Simulation summary

Zn3P2S8 (P-4n2)
functional: LAK
lattice constant a: 7.894 Å
lattice constant c: 9.237 Å
measured: a = 7.823, c = 9.053 Å (diffraction)

cesium bismuth telluride (CsBi4Te6) (C2/m)
functional: BEEF-vdW
volume: 40.0 Å³ per atom
measured: volume 36.49 Å³/atom (293 K, diffraction)

Ce1 Ru2 Si2 (I4/mmm)
functional: PBE0
formation energy: -1.10 eV per atom

Ca2MgSi2O7 (P-421m)
functional: revPBE+D3
formation energy: -2.97 eV per atom
measured: formation enthalpy -3877.2 kJ/mol (akermanite, 298 K)

As1 Cl1 Hg3 S4 (P6_3mc)
functional: r2SCAN
formation energy: -0.33 eV per atom

alabandite (manganese sulfide)
functional: r2SCAN0
calculated band gap: 4.22 eV

spessartine (Mn3Al2Si3O12)
functional: optB86b-vdW
isotropic shear modulus: 84.6 GPa
isotropic Young's modulus: 217 GPa
isotropic Poisson's ratio: 0.284
elastic constant C11: 286 GPa
elastic constant C12: 108 GPa
elastic constant C13: 108 GPa
measured: shear modulus 96.3 GPa (Brillouin scattering), Poisson's ratio 0.274 (garnet, 298 K, Hill average from single-crystal constants, resonance), C11 309.5 GPa (spessartite, garnet, single crystal, 298 K, 95 mol% spessartite), C12 113.5 GPa (spessartite, garnet, single crystal, 298 K, 95 mol% spessartite)

tongbaite (chrome carbide)
functional: LDA
volume: 8.3 Å³ per atom
measured: volume 8.98 Å³/atom (diffraction)

As1 K3 S11 Ta2 (Cc)
functional: HSEsol
calculated band gap: 2.73 eV
measured: optical gap 2.21 eV (powder, electronic absorption spectroscopy)

B2 LuIr (Pm-3m)
functional: AM05
spin moment of Ir: 0.00 μB

Zn2MoO4(SeO3) (P21), on the r2SCAN structure
functional: DD-r2SCANH with spin-orbit coupling
calculated least direct gap: 6.58 eV

L21 Co2TiAl
functional: LAK
formation energy: -0.51 eV per atom
measured: formation enthalpy -220 kJ/mol (powder, 298 K, high-temperature direct synthesis calorimetry)

AlB2-type TaB2 (P6/mmm)
functional: rev-vdW-DF2
formation energy: -0.66 eV per atom
measured: formation enthalpy -52 kcal/mol (AlB2 type, 298 K)

B2 Cs1 Nb1 O6 (Pmn2_1)
functional: r2SCAN+D3
volume: 14.6 Å³ per atom
measured: volume 14.58 Å³/atom (diffraction)

spinel zinc thiochromite
functional: AM05
volume: 17.1 Å³ per atom
measured: volume 17.78 Å³/atom (diffraction)

CsCuZrS3 (Cmcm)
functional: revPBE+D3
calculated least direct gap: 0.61 eV
measured: band gap 1.42 eV (diffuse reflectance)

CsCl-type YMg
functional: LDA
lattice constant a: 3.705 Å
measured: a = 3.796 Å (experiment quoted from Pearson's Handbook)

α-Sm (R-3m)
functional: LAK
lattice constant a: 3.770 Å
lattice constant c: 27.114 Å
measured: a = 3.621, c = 26.25 Å (Sm type, rhombohedral (hexagonal axes), single crystal, Weissenberg and precession X-ray)

aluminum chloride (AlCl3) (C2/m)
functional: r2SCAN+D3
lattice constant a: 5.927 Å
lattice constant b: 10.259 Å
lattice constant c: 6.146 Å
cell angle β: 108.28 degrees
measured: a = 5.914, b = 10.234, c = 6.148 Å (diffraction structure refinement, on the paper's own axes)

H2 Mg7 O16 Si4 (C2)
functional: optB88-vdW
remark: in the model cell's axes, which needn't be the real crystal's
elastic constant C11: 252 GPa
elastic constant C12: 64.2 GPa
elastic constant C13: 85.1 GPa
elastic constant C33: 275 GPa
elastic constant C44: 87.3 GPa
elastic constant C66: 82.8 GPa

F2 S3 Sn1 Sr2 (Pnma)
functional: PBE
formation energy: -2.17 eV per atom

C14 TaMn2
functional: vdW-DF-cx
formation energy: -0.27 eV per atom
measured: formation enthalpy -43 kJ/mol (give or take 0.026, by direct synthesis calorimetry)

Ba9 O30 Sr1 Ti10 (P4)
functional: PBE
formation energy: -3.10 eV per atom

Sr2Bi2O5 (Pnma)
functional: HSEsol
formation energy: -2.01 eV per atom

orthorhombic LuFeO3 (Pnma)
functional: revPBE+D3
lattice constant a: 5.588 Å
lattice constant b: 7.580 Å
lattice constant c: 5.190 Å
measured: a = 5.215, b = 5.554, c = 7.564 Å (orthorhombic perovskite, Pbnm setting, powder XRD, on the paper's own axes)

Ba1 Fe1 O10 Si4 (P4/ncc)
functional: HSE06+D3
remark: D3 may have made this false
spin moment of Fe: 3.44 μB

spinel manganese thiochromite
functional: rev-vdW-DF2
longitudinal speed of sound: 5.76 km/s
transverse speed of sound: 2.98 km/s
Debye temperature: 380 K

Bi4Ge3O12 (I-43d)
functional: RPBE
electronic permittivity: 4.35
measured: electronic permittivity 4.33 (at room temperature, by infrared reflectivity, on a single crystal)

wurtzite cadmium selenide
functional: RPBE
remark: of the electrons alone, at long wavelengths
refractive index: 2.73
birefringence: 0.0135
measured: refractive index 2.55 (wurtzite, at 860 nm), size of the birefringence 0.0195 (single crystal, at 2600 nm)

LiSn2As2 (R-3m)
functional: MS2
formation energy: -0.26 eV per atom

B2 ZrCo (Pm-3m)
functional: r2SCAN
cohesive energy: 5.53 eV per atom

Ba2 O7 Si2 Zn1 (C2/c)
functional: HSE06+D3
remark: of the electrons alone, at long wavelengths
refractive index: 1.70
birefringence: 0.0243